Calculated properties

alpha-iron trifluoride was studied in revPBE (remark: not the ground state), where its net moment equals 1.2 μB/atom.
cubic lanthanum aluminum oxide (+3% uniaxial strain along [110]) was studied in MACE-MPA-0 (machine-learned potential), where its energy relative to the unstrained cell equals 9.437 meV/atom and its uniaxial stress, positive in tension equals 8.948 GPa.
Within PBE+D3(BJ), BiSbSeTe2 (space group R3m) is found to have a lattice constant a of 4.243 Å, a lattice constant c of 29.54 Å, a density of 7.193 g/cm³ and a mean distance to the nearest neighbour of 3.018 Å.
CoRb₃O₃ (space group P2₁/c) was studied in PBE+U, where its lattice constant a equals 6.772 Å, its lattice constant b equals 11.62 Å, its lattice constant c equals 7.556 Å and its β of the conventional cell equals 102.3 °.
Within GFN1-xTB (tight binding), a two-dimensional crystal of PtZrS₂Se₂ is found to have a calculated smallest direct gap of 0.738 eV.
Within r²SCAN, ZrVSi4 (space group P2) (remark: doubtful: a label or description may not fit the structure that was computed) is found to have a mean distance from the V site to its first shell of neighbours of 2.796 Å.
Within PBE, Pb₄S₂TeSe (space group Pm) (remark: doubtful) is found to have a hole mass (harmonic mean over directions) of 0.354 m_e.
Within PBEsol, BiHfSrKO₆ (space group F4̄3m) (remark: doubtful) is found to have a mean electron mass of 0.37 m_e.
Within GW (G₀W₀@PBE), cubic aluminum nitride (space group F4̄3m) (-0.8% biaxial strain in the (110) plane) is found to have a calculated smallest direct gap of 5.676 eV. When AlN (F-43m) is measured, the smallest direct gap is 5.93 eV (film, spectroscopic ellipsometry).
Within revPBE, MnRuCo2Pb2 (space group P-3m1) (+1.5% uniaxial strain along [1-100], other dimensions held) is found to have a net moment of 0.9 μB/atom.
Within PBE, a sheet of Fe2PCl (+0.5% uniaxial strain along a shortest lattice vector) is found to have a net moment of 1.3 μB/atom.
V₃MoO₈ (space group C2/m) (-0.75% biaxial strain in the (001) plane) was studied in r²SCAN, where its longest distance from V to its first shell of neighbours equals 1.970 Å and its strain normal to the (001) plane equals 0.879 %.